Calculated properties

With DFT-r2SCAN, we obtain for tetragonal GeSi2 [I4_1/amd, #141] a volume of 20.9 Å³ per atom.
Calculations on monoclinic Rb2YScSe3S [Pm, #6] with DFT (LDA) yield a volume of 26.4 Å³ per atom.
Calculations on Li3Rh6SiGe2 [Immm] with DFT-PBEsol yield a volume of 12.2 Å³ per atom.
With DFT-PBEsol, we obtain for Li2BaTe2 [P-3m1] a volume of 30.3 Å³ per atom.
With PET-OMat-S (machine-learned potential), we obtain for YNbN2 [P63/mmc] a volume of 12.3 Å³ per atom.
Calculations on orthorhombic K3H2F [Immm, #71] (pressure: 1.5 GPa) with MACE-MPA-0 (machine-learned potential) yield a volume of 20.0 Å³ per atom.
Calculations on tetragonal Mg3Zn2In [P4/mmm, #123] with OFR2 yield a volume of 18.7 Å³ per atom.
Calculations on tetragonal LaScNb2O8 [I-4, #82] with r2SCAN+D3(BJ)-ATM yield a volume of 12.4 Å³ per atom.
Measurements on SrTiO3 (Pm-3m) find a volume of 11.91 Å³/atom (diffraction). Calculations on rhombohedral SrTiO3 [R-3, #148] with vdW-DF-cx yield a volume of 13.2 Å³ per atom.
Calculations on hexagonal HfPd2 [P6/mmm, #191] with PET-OMat-S (machine-learned potential) yield a volume of 17.2 Å³ per atom.
With PET-OMat-S (machine-learned potential), we obtain for Ba4CuZn [P4/mmm] a volume of 41.9 Å³ per atom.
With DFT-HSE06, we obtain for hexagonal Sc4InGaN2 [P-6m2, #187] a volume of 16.4 Å³ per atom.
With r2SCAN+SOC, we obtain for V2MoSi [Ama2] a volume of 13.3 Å³ per atom.
Calculations on rhombohedral LuIrF6 [R-3, #148] with DFT-r2SCAN yield a volume of 14.5 Å³ per atom.
Calculations on trigonal MgZrTeO6 [P312, #149] ((11-20) biaxial strain, ε = +1%) with PET-MAD-S 1.6+D3(BJ) (machine-learned potential) yield a volume of 12.1 Å³ per atom.
Calculations on NaYIn2Cl6 [R3] with DFT-r2SCAN yield a volume of 29.6 Å³ per atom.
Calculations on trigonal TiPt2S2Se4 [P3m1, #156] ((0001) biaxial strain, ε = -1%) with GFN1-xTB (tight binding) (remark: doubtful: it relaxed to a cell whose proportions differ from the given one's by over 8%) yield a volume of 17.8 Å³ per atom.
With DFT-PBEsol, we obtain for In3AlAs4 [R3m] (+0.8% uniaxial strain along [11-20]) a volume of 26.9 Å³ per atom.
Calculations on orthorhombic Al2NP [Pmn2_1, #31] (pressure: 3 GPa) with PET-MAD-S 1.6 (machine-learned potential) yield a volume of 14.3 Å³ per atom.
With optPBE-vdW, we obtain for monoclinic CdZnAl2In2O8 [Cm, #8] a volume of 12.2 Å³ per atom.
With AM05, we obtain for Sr2Ag [Pnnm] a volume of 40.8 Å³ per atom.
With SevenNet-l3i5 (machine-learned potential), we obtain for hexagonal CrIr5 [P-62m, #189] a volume of 14.1 Å³ per atom.
Calculations on orthorhombic ordered ScSb0.2P0.8 [Immm, #71] with DFT (LDA) yield a volume of 18.8 Å³ per atom.
Calculations on Pd2Si3 [P63/mmc] (+2.4% uniaxial strain along [0001]) with rev-vdW-DF2 yield a volume of 16.2 Å³ per atom.
With DFT-r2SCAN, we obtain for tetragonal LaRuGe [P4/nmm, #129] a volume of 22.2 Å³ per atom.
With DFT (LDA), we obtain for MoSi2-type Au2Al a volume of 15.9 Å³ per atom.
Calculations on NiCu [Pm-3m] with DFT-r2SCAN yield a volume of 10.9 Å³ per atom.
Calculations on monoclinic Cd2Ge2PSbAs2 [C2, #5] with DFT (LDA) yield a volume of 24.9 Å³ per atom.
With DFT-PBEsol, we obtain for orthorhombic ordered Sn0.125Si0.875 [Pmm2, #25] a volume of 21.6 Å³ per atom.
Calculations on tetragonal ScAl4P5 [I-4, #82] with DFT-PBEsol yield a volume of 21.4 Å³ per atom.
Experiment gives HfVF6 (Fm-3m) a volume of 16.25 Å³/atom (diffraction). With DFT (LDA), we obtain for cubic HfVF6 [Fm-3m, #225] a volume of 15.7 Å³ per atom.
With DFT-PBEsol, we obtain for rhombohedral PbBi2ZrO6 [R3, #146] a volume of 15.6 Å³ per atom.